First-principles data

## tetragonal PbCsI3 [I4/mcm, tetragonal]
DFT-PBE results
crystallographic density D_x: 4.712 g cm⁻³
average nearest-neighbor distance: 3.385 Å
lattice parameter a: 8.850 Å
length of lattice vector c: 12.97 Å
mean distance d_avg of the 2 nearest atoms from the I site: 3.235 Å

## monoclinic Fe3CoB4 [Pm, monoclinic]
DFT-PBE results
volume: 7.9 Å3/atom

## GaIn2Se3, 2D sheet
HSE06@PBE results
ionisation energy: 6.26 eV

## HfTiO4 [P-4m2], on the lattice of HfZrO4
PBEsol+U results
computed energy band gap: 2.25 eV
measured: HfTiO4 (orthorhombic, Pbcn): optical gap 3.42 eV (film, annealed, indirect allowed transition, XPS Hf:Ti 0.38:0.62, optical absorption)

## monoclinic ordered Hf0.6Zr0.4N [C2/m, monoclinic], under uniaxial strain of -2% in the [100] direction
DFT-r2SCAN results
lattice parameter a: 10.44 Å
unit-cell parameter b: 3.228 Å
length of lattice vector c: 7.894 Å
crystallographic density D_x: 11.25 g cm⁻³
average nearest-neighbor distance: 2.238 Å
shortest center-to-vertex distance in the N coordination polyhedron: 2.211 Å

## MgHgSeTe [Pmm2]
DFT (LDA) results
volume: 30.1 Å3/atom

## Fe2CoNiB2 [Cm]
SevenNet-0 (machine-learned potential) results
remark: without LO-TO splitting
ω_max(Γ): 636 cm⁻¹

## Sc2InGaSe6 [R3], +3% biaxial strain in the (0001) plane
DFT-r2SCAN results
out-of-plane strain normal to (0001): -2.741 %

## triclinic ordered Si2.25Ge0.75N4 [P1, triclinic], (100) in-plane biaxial strain of -1.5%
GFN1-xTB (tight binding) results
strain energy per atom: 5.168 meV per atom
mean in-plane stress σ_∥ (positive = tensile): -4.728 GPa

## trigonal Te [P3121]
PET-OMAD-S (machine-learned potential) results
remark: without LO-TO splitting
ω_max(Γ): 129 cm⁻¹
measured: highest zone-centre phonon 142 cm⁻¹ (crystalline tellurium, Raman scattering)

## Ta2NbSi3C6 [P3m1]
r2SCAN+D3(BJ)+SOC results
N(E) within ~0.4 eV of E_F: 0.307 states/eV per atom

## cubic ordered Si0.625Ge0.375 [P-43m, cubic], pressure: 0.5 GPa
DFT-r2SCAN results
computed lowest direct band-gap energy E_dir: 0.688 eV

## trigonal Pt3SSe5 [P3m1, trigonal], (0001) in-plane biaxial strain of +1.5%
LDA+SOC results
N(E) within ~0.2 eV of E_F: 0.233 states/eV per atom

## SnSrO2, 2D sheet
r2SCAN+rVV10 results
remark: doubtful
electron affinity (EA): 3.31 eV

## NbWSe3Te [P3m1], +1% biaxial strain in the (0001) plane
rev-vdW-DF2 results
lattice parameter a: 3.470 Å
length of lattice vector c: 13.05 Å
crystallographic density D_x: 7.828 g cm⁻³
average nearest-neighbor distance: 2.617 Å
shortest center-to-vertex distance in the Te coordination polyhedron: 2.738 Å
maximum first-shell bond length around tellurium: 2.738 Å

## trigonal CuP2SbSe6 [P-31c, trigonal], (11-20) in-plane biaxial strain of +0.8%
PBE0 results
computed lowest direct band-gap energy E_dir: 2.181 eV

## monoclinic ReMo3S4Se4 [Pm, monoclinic], (001) in-plane biaxial strain of -2.4%
r2SCAN+D3(BJ) results
volume: 18.4 Å3/atom

## wurtzite BP, under uniaxial strain of +3% in the [11-20] direction
GFN1-xTB (tight binding) results
volume: 12.2 Å3/atom
measured: unstrained BP (F-43m): volume 11.68 Å³/atom (diffraction)

## hexagonal CrLi8O6 [P6_3cm, hexagonal]
PBE+U results
net magnetic moment μ: 0.13 μB/atom

## ZrW2N3 [I4/mmm]
optB86b-vdW results
computed energy band gap: 0.00 eV

## hexagonal Nb3HfN4 [P-6m2, hexagonal], (10-10) in-plane biaxial strain of -1.5%
DFT-PBEsol results
volume: 10.4 Å3/atom

## orthorhombic ordered LaAl1.5In0.5 [Pmm2, orthorhombic]
DFT-PBE results
ΔE_f: -0.46 eV atom⁻¹

## trigonal HfO2 [P-3m1, trigonal]
rev-vdW-DF2 results
volume: 13.5 Å3/atom
measured: HfO2 (P21/c): volume 11.53 Å³/atom (diffraction)

## YSc2InN4 [Cccm]
DFT-PBEsol results
energy difference ΔE with respect to the I4/mmm ordered configuration: -25.09 meV per atom
directionally averaged hole effective mass (harmonic mean): 0.355 m_0